Simulation summary

As measured, K2EuGeSe5 (P21/c) has a band gap of 1.84 eV (monoclinic). PBE0 predicts that monoclinic K2EuGeSe5 (P2_1/c) (geometry from r2SCAN plus rVV10 nonlocal correlation) has a calculated bandgap energy of 2.34 eV.
Experimentally, Ag2CrO4 (Pnma) has a band gap of 1.75 eV (powder). r2SCAN0 predicts that orthorhombic Ag2CrO4 has a calculated bandgap energy of 3.84 eV.
In experiments on Na3Sb (P63/mmc), the band gap is 1.1 eV (hexagonal, n-type photocathode). B3LYP gives hexagonal Na3Sb (P63/mmc) a calculated bandgap energy of 1.39 eV.
GGA-PBE gives monoclinic CeMoO4Cl (Pc) a calculated bandgap energy of 0.08 eV.
G0W0@HSE06 predicts that Ba4B11O20F (Cmc21) (on the r2SCAN structure) has a calculated bandgap energy of 8.44 eV.
When HgIn2Te4 (I-4) is measured, the band gap is 0.86 eV (defect chalcopyrite (uncertain), 298 K). HSE gives defect chalcopyrite HgIn2Te4 a calculated bandgap energy of 1.31 eV.
HISS gives orthorhombic MgIn2S4 (Imma) (r2SCAN-optimized structure) a calculated bandgap energy of 2.47 eV.
Experimentally, Ba2YInTe5 (Cmc21) has a band gap of 1.36 eV (powder, diffuse reflectance). G0W0@r2SCAN gives Ba2YInTe5 (Cmc21) (on the r2SCAN+rVV10 structure) a calculated bandgap energy of 1.84 eV.
Measurements on Rb3Sb2Br9 (P-3m1) find an optical gap of 2.48 eV. HSE gives trigonal Rb3Sb2Br9 (P-3m1) a calculated bandgap energy of 2.49 eV.
PBE0 predicts that HfPtSn (F-43m) has a calculated bandgap energy of 1.87 eV.
When ZnTe (F-43m) is measured, the band gap is 2.39 eV (2 K). B3LYP gives zincblende ZnTe (geometry from r2SCAN plus rVV10 nonlocal correlation) a calculated bandgap energy of 2.50 eV.
Measurements on SrMgSnSe4 (orthorhombic) find a band gap of 1.8 eV. r2SCAN0 predicts that orthorhombic SrMgSnSe4 (Fdd2) has a calculated bandgap energy of 3.91 eV.